Simulation summary

Compound & Space group & System & Method & Remark & Result & expt. \\
\hline
Sc$_{2}$Rh$_{4}$GaAl & P4/mmm & - & vdW-DF3-opt1 & - & volume 15 Å³/atom & - \\
Nb$_{2}$BiS$_{6}$ & C2/m & -0.5% equibiaxial strain in (001) & r²SCAN-L & - & calculated band gap 0.0 eV & - \\
Heusler Co2MnGa & Fm-3m & -2.4% uniaxial strain along [110] & WC & - & density of states within about 0.2 eV of the Fermi level 0.531 states/eV per atom; mean Fermi velocity 1.906 10⁵ m/s; spin polarisation near the Fermi level 79.13 %; largest spin moment on one atom 2.542 μB; magnetocrystalline anisotropy (positive for an easy axis) -0.012 meV/atom; magnetocrystalline anisotropy per volume (positive for an easy axis) -0.171 MJ/m³ & unstrained Co2MnGa (L21, Fm-3m): ordered moment = 3 μB (for Mn) \\
hafnium triselenide (HfSe$_{3}$) & Cmcm & - & v2-sregTM & - & calculated band gap 0.4 eV & HfSe3 (ZrSe3 type, P21/m): optical gap = 1.02 eV (diffuse reflectance spectroscopy) \\
calcium diphosphate (Ca$_{2}$P$_{2}$O$_{7}$) & C2/m & - & DFT (r2SCAN) & - & mean distance from the Ca site to its first shell of neighbours 2.344 Å & - \\
BaBiBS$_{4}$ & C2/m & - & DFT (r2SCAN) & - & volume 25 Å³/atom & volume = 24.76 Å³/atom (293 K, diffraction) \\
tantalum phosphide (TaP) & P$\bar{6}$2m & - & rev-vdW-DF2 & - & density of states within about 0.2 eV of the Fermi level 0.401 states/eV per atom & - \\
C38-type manganese aluminum germanide & - & ε_[100] = -1%, uniaxial & DFT (r2SCAN) & doubtful & energy relative to the unstrained cell 0.591 meV/atom; uniaxial stress, positive in tension -1.207 GPa & - \\
MoVS3Se & Pm & - & rVV10 & without LO-TO splitting & highest zone-center phonon 409 cm-1 & - \\
Mg$_{2}$Cd$_{2}$SSe$_{3}$ & P3m1 & - & DFT-PBEsol & - & lowest optical phonon at the zone centre (negative if imaginary) 30.97 cm⁻¹ & - \\
Rb$_{2}$Li$_{2}$ZrS$_{4}$ & C2 & - & r²SCANh & - & calculated band gap 1.4 eV & - \\
NbPtAg$_{3}$Pd & P1 & - & DFT-PBEsol & - & formation energy -0.1 eV/atom & - \\
Ti$_{4}$NiGaN$_{2}$ & P$\bar{6}$m2 & ε_[1$\bar{1}$00] = -1.5%, uniaxial & LAK & - & density of states within about 0.2 eV of the Fermi level 0.602 states/eV per atom & - \\
A15 V$_{3}$Sn & - & - & rev-vdW-DF2 & - & calculated band gap 0.0 eV & band gap = 0 eV (A15, a metal, no gap) \\
In$_{3}$Al$_{2}$N$_{3}$Sb$_{2}$ & Imm2 & - & DFT-PBEsol & - & formation energy 0.0 eV/atom & - \\
Co5Ni3Mn2 & Amm2 & - & DFT (r2SCAN) & doubtful: it includes the strain energy of another functional's geometry & formation energy 0.1 eV/atom & - \\
AlB2-type chromium diboride & - & - & WC & - & magnetic moment 0.3 μB/atom & - \\
ZnAl2GeN4 & I-42m & - & hybrid DFT (HSE06) & - & calculated smallest direct gap 4.277 eV & - \\
LaMnGe & Pmmn & spins parallel & DFT (r2SCAN) & doubtful: it relaxed to a cell whose proportions differ from the given one's by over 8% & magnetic moment 1.3 μB/atom & - \\
RuNiSi & P4/nmm & - & TPSS & doubtful: it includes the strain energy of another functional's geometry & formation energy -0.4 eV/atom & - \\
Al$_{2}$MoC$_{2}$ & P$\bar{6}$m2 & - & rSCAN & doubtful: it includes the strain energy of another functional's geometry & formation energy 0.1 eV/atom & - \\
YFeC2 & Cc & - & DFT-PBEsol & - & volume 12 Å³/atom & - \\
VS & P63mc & - & RPA@PBEsol & doubtful: it includes the strain energy of another functional's geometry & energy relative to the Pnma structure 469.0 meV/atom & - \\
Pd₆AlBi & Amm2, orthorhombic & - & hybrid DFT (HSE06) & - & calculated band gap 0.0 eV & - \\